KEuPS4 (Pnma): calculated and measured properties

### Volume
| source | value | notes |
|---|---|---|
| lab | 25.82 Å³/atom | 168 K, diffraction |
| r2SCAN+rVV10 | 25.11 Å³/atom | calculated |